Calculated properties

hexagonal copper thiogallate (CuGaS₂) (#187) / PBE+D3(BJ) / DOS within ~0.2 eV of EF: 0.348 states/eV per atom / degree of spin polarisation around EF: 18.27 % / maximum local spin moment: 0.229 μ_B
L12 Pt3Zn (Pm-3m) / r2SCAN / DOS within ~0.2 eV of EF: 0.839 states/eV per atom / average Fermi velocity: 4.606 10⁵ m/s
WZrS3Se (P3m1) / LDA (remark: doubtful) / DOS within ~0.2 eV of EF: 0.204 states/eV per atom
trigonal TiTaW₂N₄ (#156), at p = 6 GPa / r2SCAN / DOS within ~0.2 eV of EF: 0.479 states/eV per atom
BiVTe4 (P-6m2) / PBE+D3(BJ) / DOS within ~0.2 eV of EF: 0.578 states/eV per atom / degree of spin polarisation around EF: -25.35 % / maximum local spin moment: 0.840 μ_B
trigonal niobium hemicarbide (Nb₂C) (#164) / PBEsol / DOS within ~0.2 eV of EF: 0.469 states/eV per atom / average Fermi velocity: 2.967 10⁵ m/s
TiGePTe2, sheet, -1% biaxial strain in its plane / r2SCAN / DOS within ~0.2 eV of EF: 0.390 states/eV per atom
HoSb (Fm-3m) / PBE / DOS within ~0.2 eV of EF: 8.813 states/eV per atom / average Fermi velocity: 0.322 10⁵ m/s / degree of spin polarisation around EF: -96.60 % / maximum local spin moment: 3.665 μ_B [observed: ordered moment 9.3 μB (powder, for Ho, neutron diffraction)]
hexagonal CGSe (CuGaSe₂) (#194), (0001) plane strained biaxially by +3%, remaining dimensions unchanged / PBE (remark: doubtful) / DOS within ~0.2 eV of EF: 0.038 states/eV per atom
cubic Rb₂WCl₆ (#225) / PBE / DOS within ~0.2 eV of EF: 1.338 states/eV per atom
rhombohedral ZnSn₃S₄ (#166) / TPSS / DOS within ~0.2 eV of EF: 0.039 states/eV per atom
tetragonal Pb₂ZnTe₃ (#139) / PBE (remark: doubtful) / DOS within ~0.2 eV of EF: 0.085 states/eV per atom
tetragonal CdSnS₂ (#99), at p = 1 GPa / rev-vdW-DF2 / DOS within ~0.2 eV of EF: 0.183 states/eV per atom / average Fermi velocity: 3.914 10⁵ m/s
cubic nickel monoantimonide (NiSb) (#216) / r2SCAN / DOS within ~0.2 eV of EF: 0.776 states/eV per atom / average Fermi velocity: 7.331 10⁵ m/s
rhombohedral BiRuTi₂O₆ (#146) / PBEsol / DOS within ~0.2 eV of EF: 0.342 states/eV per atom
rhombohedral NaLiNb₂S₆ (#155) / PBE (remark: doubtful) / DOS within ~0.2 eV of EF: 0.106 states/eV per atom
hexagonal LaNiSnH₂ (#194), +1.5% strain applied along the [0001] axis / LDA / DOS within ~0.2 eV of EF: 0.382 states/eV per atom
rhombohedral Nd₂AlGaO₆ (#148), biaxially strained by -1.5% in the (0001) plane / PW91 / DOS within ~0.2 eV of EF: 1.413 states/eV per atom / degree of spin polarisation around EF: 100 % / maximum local spin moment: 2.979 μ_B
hexagonal PbMgS₂ (#187), lattice parameters set to PbCdS₂ values / LDA / DOS within ~0.2 eV of EF: 0.230 states/eV per atom
TiNbCSi (R3m) / AM05 / DOS within ~0.2 eV of EF: 0.588 states/eV per atom / average Fermi velocity: 4.215 10⁵ m/s
monoclinic IrPt₂PdSi₄ (#6), (001) plane strained biaxially by +2%, remaining dimensions unchanged / r2SCAN / DOS within ~0.2 eV of EF: 0.237 states/eV per atom / avg. in-plane stress (+ = tension): 7.879 GPa
orthorhombic ZnPbPSb (#25) / r²SCAN+D3(BJ) / DOS within ~0.2 eV of EF: 0.128 states/eV per atom
hexagonal Mn₆IrNi (#187) / PW91 / DOS within ~0.2 eV of EF: 0.813 states/eV per atom
MoReS4 (P-6m2), at 6 GPa / PBEsol / DOS within ~0.2 eV of EF: 0.537 states/eV per atom
Zr2HfCN2 (I4/mmm) / AM05 / DOS within ~0.2 eV of EF: 0.259 states/eV per atom
L12 FePt₃ (#221) / PBEsol (remark: not the ground state) / DOS within ~0.2 eV of EF: 1.155 states/eV per atom / average Fermi velocity: 3.146 10⁵ m/s / degree of spin polarisation around EF: -38.38 % / maximum local spin moment: 3.197 μ_B / Drude ħω_p (rms average over x, y and z): 5.852 eV / ρ × λ (directional average): 7.501 10⁻¹⁶ Ω m² [observed: ordered moment 3.3 μB (for Fe)]
Zr4CdAlC2 (P-6m2) / LDA / DOS within ~0.2 eV of EF: 0.598 states/eV per atom
trigonal AuAg₂Sn (#156) / PBE (remark: doubtful) / DOS within ~0.2 eV of EF: 0.317 states/eV per atom
1T-PtSe2 (P-3m1), -2% biaxial strain in the (0001) plane / vdW-DF-cx / DOS within ~0.2 eV of EF: 0.187 states/eV per atom / energy difference ΔE with respect to the unstrained lattice: 8.279 meV per atom / avg. in-plane stress (+ = tension): -3.134 GPa
tetragonal InLiO (#123), at p = 7.5 GPa / LDA / DOS within ~0.2 eV of EF: 0.130 states/eV per atom
cubic Al₃Co (#221) / PBE / DOS within ~0.2 eV of EF: 0.387 states/eV per atom / G_VRH: 59.36 GPa / Young's modulus E in the Hill approximation: 153.8 GPa / elastic tensor component C11: 200.3 GPa / elastic tensor component C12: 88.08 GPa / elastic tensor component C44: 61.64 GPa
cubic TiNbRu₂ (#225) / r2SCAN (remark: doubtful) / DOS within ~0.2 eV of EF: 0.779 states/eV per atom